Q: What does DFT (PBEsol) give for YPt2Sn in No. 194 (under uniaxial strain of +3% in the [1-100] direction, other dimensions fixed)?
A: The density of states within about 0.2 eV of the Fermi level is 0.460 states/eV per atom, the energy relative to the unstrained cell is 12.05 meV/atom and the uniaxial stress, positive in tension is 6.274 GPa.

Q: What does HSE06 hybrid DFT give for TiCu2Al in P4/mmm?
A: The volume is 13.8 Å³/atom.
As measured, TiCu2Al (Fm-3m) has a volume of 13.66 Å³/atom (diffraction).

Q: What does DFT (PBEsol) give for Nb6C3N in No. 146?
A: The density of states within about 0.2 eV of the Fermi level is 0.534 states/eV per atom.

Task: estimate the DFT-LDA result for MgPt8 in I4/mmm (remark: doubtful: it includes the strain energy of another functional's geometry).
Answer: formation energy -0.25 eV/atom

Q: What does PET-OMat-S (machine-learned potential) give for baddeleyite-type TiO2 in P21/c?
A: The volume is 10.0 Å³/atom.
When it is measured, the volume is 8.68 Å³/atom (diffraction).

Q: What does DFT (PBEsol) give for KHgTe in No. 12 (remark: without LO-TO splitting)?
A: The highest zone-center phonon frequency is 133 cm-1.

Q: What does DFT (PBEsol) give for LaCo in P63/mmc (+0.5% biaxial strain in the (0001) plane)?
A: The volume is 21.6 Å³/atom.

Task: estimate the MACE-MPA-0 (machine-learned potential) result for Gd2CuO4 in No. 139 (-2.4% [100] uniaxial strain).
Answer: volume 12.9 Å³/atom
Measurements on unstrained Gd2CuO4 (I4/mmm) find a volume of 12.85 Å³/atom (diffraction).